{"formula": "orthorhombic ordered Mg₀.₈₇₅Zn₀.₁₂₅Se", "sg": "Cmmm, no. 65", "xc": "PBE+U", "remark": "doubtful", "directional harmonic mean hole mass ⟨1/mh*⟩⁻¹ [m_0]": 0.642}
{"formula": "delta-Ni₃Sb", "xc": "PBE", "cell length a [angstrom]": 4.284, "length of lattice vector b [angstrom]": 5.332, "lattice constant c [angstrom]": 4.545, "density [g/cm^3]": 9.528, "mean nearest-neighbour distance [angstrom]": 2.591, "minimum distance from Ni to its nearest neighbors [angstrom]": 2.585, "measured": "a = 4.301, b = 5.35, c = 4.526 Å (diffraction, on the paper's own axes)"}
{"formula": "Ni3Zn3Ge2", "sg": "Pmm2", "case": "+2.25% shear strain between [001] and [010]", "xc": "PBEsol", "density of states N(E) averaged over approximately EF ± 0.2 eV [states/eV per atom]": 0.388, "strain energy Es [meV atom⁻¹]": 0.988, "shearing stress [GPa]": 1.092}
{"formula": "calcite-type NiCO₃", "xc": "r2SCAN", "remark": "doubtful", "conduction-band effective mass [m_0]": 4.62}